Calculated properties

Formula	Symmetry	Case	Functional	Remark	Result	experiment
Al4GaN5	I4/m, #87	-	LDA	doubtful: it includes the strain energy of another functional's geometry	formation energy per atom -1.32 eV per atom	-
wurtzite ZnS	P6_3mc, #186	at 4 GPa	GGA-PBEsol	-	mean atomic volume 18.4 Å³/atom	ZnS (P63mc) at ambient pressure: volume 19.81 Å³/atom (diffraction)
Sn2Cu2Y2Se5S	P1, #1	-	SevenNet-l3i5 (machine-learned potential)	-	S-wave velocity of the polycrystalline material 1.722 km s⁻¹; elastic Debye temperature θ_D 197.3 K	-
Ca2SSe	P-4m2	-	r²SCAN	-	mean atomic volume 33.2 Å³/atom	-
Pt2KP2	I4/mmm, #139	-	r²SCAN	-	mean atomic volume 21.9 Å³/atom	-
TiS2	Pca2_1, #29	-	rMS-RPBEl	-	calculated energy gap 0.55 eV	TiS2 (1T, P-3m1): band gap 0.17 eV
MnBa2H7	Cm, #8	-	HISS+SOC	without LO-TO splitting	highest optical phonon frequency at Γ 1936 cm-1	-
Ag2LiSbS4	I-4, #82	-	HSE06	-	calculated E_g (direct) 2.018 eV	-
Zn2HgMg2S5	I-4m2, #119	at 1.5 GPa	HSEsol	-	calculated E_g (direct) 2.523 eV	-
IrRh3	Pm-3m, #221	-	PET-OMat-S (machine-learned potential)	-	mean atomic volume 14.1 Å³/atom	-
AuIn2AsTe2	I-4m2	-	r²SCAN	-	lowest Γ-point phonon frequency excluding acoustic modes (imaginary reported as negative) 16.82 cm-1	-
SnHgCdGeAs4	I-4, #82	-	GGA-PBEsol	-	polycrystalline longitudinal sound velocity 3.733 km s⁻¹; S-wave velocity of the polycrystalline material 1.896 km s⁻¹; elastic Debye temperature θ_D 212.0 K	-